ScPSe3S [P-1] by r2SCAN+rVV10 => G-modulus 13.6 GPa, E 34.0 GPa, Poisson's ratio 0.25, crystal density 3.91 g/cm^3, modulus of hydrostatic compression 19.7 GPa, universal elastic anisotropy (A_U) 3.7
EuGe4In2Ir4 [I-42m] by r²SCAN => G-modulus 82.3 GPa, E 208 GPa, Poisson's ratio 0.27, crystal density 11.4 g/cm^3, modulus of hydrostatic compression 149 GPa, universal elastic anisotropy (A_U) 0.24
Ag3MnO4 [C2/c] by r2SCAN+U => G-modulus 12.3 GPa, E 35.0 GPa, Poisson's ratio 0.42, crystal density 6.44 g/cm^3, modulus of hydrostatic compression 68.5 GPa, universal elastic anisotropy (A_U) 1.6
L21 Co2CrSi by r²SCAN => G-modulus 114 GPa, E 296 GPa, Poisson's ratio 0.30, crystal density 7.53 g/cm^3, modulus of hydrostatic compression 245 GPa, universal elastic anisotropy (A_U) 1.5
FPRuSr [P4/nmm] by r²SCAN => G-modulus 49.8 GPa, E 127 GPa, Poisson's ratio 0.27, crystal density 5.67 g/cm^3, modulus of hydrostatic compression 89.9 GPa, universal elastic anisotropy (A_U) 0.64
AlTaTi [P63/mmc] by r²SCAN => G-modulus 94.3 GPa, E 236 GPa, Poisson's ratio 0.25, crystal density 8.56 g/cm^3, modulus of hydrostatic compression 156 GPa, universal elastic anisotropy (A_U) 0.18
Pd4RuY5 [P4/mmm] by r²SCAN => G-modulus 38.8 GPa, E 103 GPa, Poisson's ratio 0.33, crystal density 7.68 g/cm^3, modulus of hydrostatic compression 101 GPa, universal elastic anisotropy (A_U) 0.17
Ca2FeO6V [P21/c] by r2SCAN+U => G-modulus 97.8 GPa, E 249 GPa, Poisson's ratio 0.27, crystal density 4.32 g/cm^3, modulus of hydrostatic compression 183 GPa, universal elastic anisotropy (A_U) 0.07
CaGeTe2 [Pm] by r2SCAN+rVV10 => G-modulus 19.5 GPa, E 49.3 GPa, Poisson's ratio 0.27, crystal density 5.01 g/cm^3, modulus of hydrostatic compression 35.1 GPa, universal elastic anisotropy (A_U) 1.9
spinel mercury chromium selenide by r²SCAN => G-modulus 27.2 GPa, E 72.4 GPa, Poisson's ratio 0.33, crystal density 6.49 g/cm^3, modulus of hydrostatic compression 72.3 GPa, universal elastic anisotropy (A_U) 0.68; vs lab value: bulk modulus = 77.7 GPa (powder, high-pressure equation of state)
IrPtSn2 [Pmma] by r²SCAN => G-modulus 55.7 GPa, E 149 GPa, Poisson's ratio 0.34, crystal density 13.1 g/cm^3, modulus of hydrostatic compression 156 GPa, universal elastic anisotropy (A_U) 1.5
Pt3Zn8 [C2/m] by r²SCAN => G-modulus 51.4 GPa, E 139 GPa, Poisson's ratio 0.35, crystal density 12 g/cm^3, modulus of hydrostatic compression 153 GPa, universal elastic anisotropy (A_U) 2.2